Calculated properties

ordered In$_{0.4}$Al$_{0.6}$P$_{0.8}$Sb$_{0.2}$ (space group Cm, no. 8) by rSCAN -> calculated electronic band gap 1.43 eV
Ti$_{2}$MnPt$_{2}$CuGa$_{2}$ (space group P$\bar{4}$m2, no. 115) by MACE-MPA-0 (machine-learned potential) -> average volume per atom 14.5 Å³ per atom
Ba$_{2}$Mn$_{3}$Sb$_{2}$O$_{2}$ (space group I4/mmm, no. 139) by PET-OMat-S (machine-learned potential) (remark: doubtful: it relaxed to a cell whose proportions differ from the given one's by over 8%) -> bulk modulus K 50 GPa
CsCl-type TiAu, at a pressure of 5 GPa by CHGNet 0.3.0 (machine-learned potential) -> average volume per atom 16.6 Å³ per atom; vs observed: TiAu (Pm-3m) at ambient pressure: volume = 17.23 Å³/atom (diffraction)
Ag$_{3}$CuSe$_{2}$ (space group R32, no. 155), under biaxial strain of -0.5% in the (11$\bar{2}$0) plane by r2SCAN+SOC -> average volume per atom 21.1 Å³ per atom
TiMnCoSn (space group F-43m) by PET-OMat-S (machine-learned potential) -> average volume per atom 14.0 Å³ per atom
Pb$_{3}$CdSnTe$_{5}$ (space group R3m, no. 160) by SCAN (remark: doubtful: it includes the strain energy of another functional's geometry) -> ΔE$_{f}$ -0.35 eV/atom
AuZn$_{2}$Pb (space group P4/mmm, no. 123) by GGA-PBEsol -> ΔE$_{f}$ 0.03 eV/atom
C28H30O2S2 (space group P-1), at 1.5 GPa by DD-PBE0 -> calculated lowest direct bandgap 2.288 eV
ScAl$_{5}$As$_{5}$Se (space group P1, no. 1) by PET-OMat-S (machine-learned potential) -> average volume per atom 19.2 Å³ per atom
ScPt$_{2}$Cd (space group P4/mmm, no. 123) by GGA-PBEsol -> mean density of states in a window of roughly ±0.2 eV centred on E$_{F}$ 0.284 states/eV per atom, average band velocity magnitude at E$_{F}$ 7.396 10⁵ m/s, Voigt–Reuss–Hill shear modulus 48.70 GPa, Young's modulus (Voigt–Reuss–Hill average) 132.6 GPa, elastic modulus C$_{11}$ 189.9 GPa, elastic modulus C$_{12}$ 169.0 GPa
Cr2Se2ClI (space group Pmm2) by LDA+U -> net spin moment 1.01 Bohr magnetons per atom
K2LiMoO3F3 (space group R3) by PET-OMat-S (machine-learned potential) -> Voigt–Reuss–Hill shear modulus 11.94 GPa, Young's modulus (Voigt–Reuss–Hill average) 32.20 GPa, elastic modulus C$_{11}$ 53.49 GPa, elastic modulus C$_{12}$ 28.92 GPa, elastic modulus C$_{13}$ 22.53 GPa, elastic modulus C$_{33}$ 62.99 GPa
TiGa$_{3}$ (space group Pm$\bar{3}$m, no. 221) by r2SCAN meta-GGA -> ρ$_{calc}$ 6.920 g/cm³, average nearest-neighbor distance 2.794 angstrom, lattice parameter a 3.951 angstrom, mean bond length between the Ga site and its 12 nearest neighbours 2.794 angstrom
ScAlSi2 (space group P-3m1) by HSE06 hybrid DFT -> mean density of states in a window of roughly ±0.2 eV centred on E$_{F}$ 0.210 states/eV per atom
ScRhGaAl$_{4}$ (space group P4/mmm, no. 123) by HSE06 hybrid DFT -> ΔE$_{f}$ -0.75 eV/atom
Zr8Co6PdPt (space group P2/m) by GGA-PBEsol (remark: doubtful) -> mean density of states in a window of roughly ±0.4 eV centred on E$_{F}$ 1.037 states/eV per atom, spin polarization near E$_{F}$ -0.98 %, Voigt–Reuss–Hill shear modulus 31.41 GPa, Young's modulus (Voigt–Reuss–Hill average) 88.02 GPa, highest spin moment of any atom 0.644 Bohr magnetons, ν$_{VRH}$ 0.401
FeCo4Cu3 (space group Pmmm), +3% biaxial strain in the (100) plane by PBEsol+DMFT -> calculated electronic band gap 0.00 eV
Ni$_{3}$Cu$_{2}$Ga (space group Cmmm, no. 65) by MACE-MPA-0 (machine-learned potential) -> ΔE$_{f}$ -0.16 eV/atom
USn (space group R$\bar{3}$m, no. 166), +2.4% [0001] uniaxial strain by SOGGA -> mean density of states in a window of roughly ±0.2 eV centred on E$_{F}$ 2.164 states/eV per atom, average band velocity magnitude at E$_{F}$ 2.540 10⁵ m/s, spin polarization near E$_{F}$ 48.97 %, highest spin moment of any atom 1.796 Bohr magnetons, axial stress under uniaxial loading (tensile positive) 4.601 GPa
C$_{8}$H$_{6}$Cl$_{4}$ (space group P$\bar{1}$, no. 2), in the C$_{8}$H$_{6}$Br$_{4}$ lattice by HSE06+D3(BJ) -> calculated lowest direct bandgap 4.485 eV
CrIBr$_{2}$ (space group C2, no. 5), spins antiparallel between neighbouring (100) planes by DFT-LDA -> net spin moment 0.00 Bohr magnetons per atom
RhZn2Ga (space group P21/m), -0.5% biaxial strain in the (001) plane by r2SCAN meta-GGA -> mean density of states in a window of roughly ±0.2 eV centred on E$_{F}$ 0.361 states/eV per atom, energy difference ΔE with respect to the unstrained lattice 0.621 meV/atom, ⟨σ$_{∥}$⟩ (tension positive) -1.247 GPa
La$_{2}$Pt$_{2}$Pd$_{2}$P$_{3}$ (space group I$\bar{4}$m2, no. 119) by PET-MAD-S 1.6 (machine-learned potential) -> bulk modulus K 123 GPa